Calculated properties

With optB86b-vdW+U, we obtain for GdPt5Al2 (space group No. 139) an atomic volume of 16.0 Å^3/atom.
Calculations on CsMg2Zn2As3 (space group No. 47) with PET-OMAD-S+D3(BJ) (machine-learned potential) yield an atomic volume of 22.7 Å^3/atom.
Calculations on beta-GaS (space group No. 194) (P63/mmc symmetry prior to optimization) with r2SCAN+D3(BJ) yield an atomic volume of 21.5 Å^3/atom. As measured, GaS (P63/mmc) has a volume of 21.57 Å³/atom (diffraction).
With MACE-MPA-0 (machine-learned potential), we obtain for SrRhGa (space group P4/nmm) an atomic volume of 24.7 Å^3/atom.
With HSE06, we obtain for Rb2CuAuC4 (space group No. 47) (1.5 GPa) an atomic volume of 24.6 Å^3/atom.
Calculations on BaAl2Si2 (space group No. 164) with r²SCAN yield an atomic volume of 24.3 Å^3/atom. As measured, BaAl2Si2 (Pnma) has a volume of 23.17 Å³/atom (90 K, diffraction).
With PET-MAD-S 1.6 (machine-learned potential), we obtain for In2GaAlSe4 (space group No. 5) an atomic volume of 28.1 Å^3/atom.
With rSCAN, we obtain for HfIrAg2 (space group No. 123) an atomic volume of 17.2 Å^3/atom.
With HISS, we obtain for Co3Si (space group No. 194) (+1% equibiaxial strain in (10-10)) an atomic volume of 9.9 Å^3/atom.
Calculations on CaMg2S3 (space group No. 71) with r²SCAN yield an atomic volume of 19.5 Å^3/atom.
Calculations on V4N2AsSb (space group No. 187) with mBEEF yield an atomic volume of 12.2 Å^3/atom.
With PBEsol, we obtain for BeZn2SSe2 (space group No. 44) an atomic volume of 19.4 Å^3/atom.
Calculations on Pb3MgSe2Te2 (space group R3m) (-1% biaxial strain in the (10-10) plane) with PBEsol yield an atomic volume of 28.6 Å^3/atom.
Calculations on TiGaB (space group No. 187) (-1% equibiaxial strain in (0001)) with LDA yield an atomic volume of 11.5 Å^3/atom.
With r²SCAN, we obtain for BaAuCuZn (space group R3m) an atomic volume of 24.1 Å^3/atom.
Calculations on CsNaHgTe2 (space group No. 119) with WC yield an atomic volume of 34.7 Å^3/atom.